Computed values

compound	space group	system	theory	remark	result	experimental value
fluorite CaF2	-	uniaxial [110] strain of +1%	SevenNet-l3i5 (machine-learned potential)	-	mean atomic volume 14.0 Å³ per atom	unstrained CaF2 (Fm-3m): volume = 13.58 Å³/atom (diffraction)
PdNb2	No. 140	-	HSE12	-	electronic density of states near the Fermi level (within about 0.2 eV) 0.764 states/eV per atom	-
Fe3Pt3Sb2As	P-6	on the lattice of Fe3Ni3Sb2As	PBEsol+SOC	-	electronic density of states near the Fermi level (within about 0.2 eV) 0.734 states/eV per atom; highest spin moment of any atom 2.289 μB; maximum on-site orbital magnetic moment (absolute value) 0.049 μB	-
MgZr6Sn	P-6m2	-	PBEsol	doubtful	bulk resistivity at room temperature 63.3 μΩ-cm	-
KZnSH	R-3m	-	r2SCAN	-	static dielectric constant 7.5	-
Ga4Co3Mn	No. 123	-	PBEsol	-	frequency of the lowest Γ-point optical mode (negative values denote imaginary frequencies) 91.88 cm⁻¹	-
Mg3Hg3Se5Te	P3m1	on the lattice of Cd3Hg3Se5Te	AM05	-	computed bandgap 0.00 eV	-
NbHf2CN	No. 160	-	optB86b-vdW	-	electronic density of states near the Fermi level (within about 0.2 eV) 0.286 states/eV per atom	-
BF2	P21/c	-	r2SCAN+D3(BJ)	doubtful: two programs disagree under rVV10	a 4.707 Å; cell length b 6.353 Å; c-axis lattice parameter 6.336 Å	a = 4.826 Å (single crystal, single-crystal X-ray diffraction, on the paper's own axes)
Sb2ZrO5	No. 36	-	PBEsol	-	computed direct gap Eg,dir 2.374 eV	-
WYO4	No. 65	-	HSE06	-	mean atomic volume 12.9 Å³ per atom	-
Pt5MgAs	No. 123	-	r2SCAN	-	mean atomic volume 15.9 Å³ per atom	-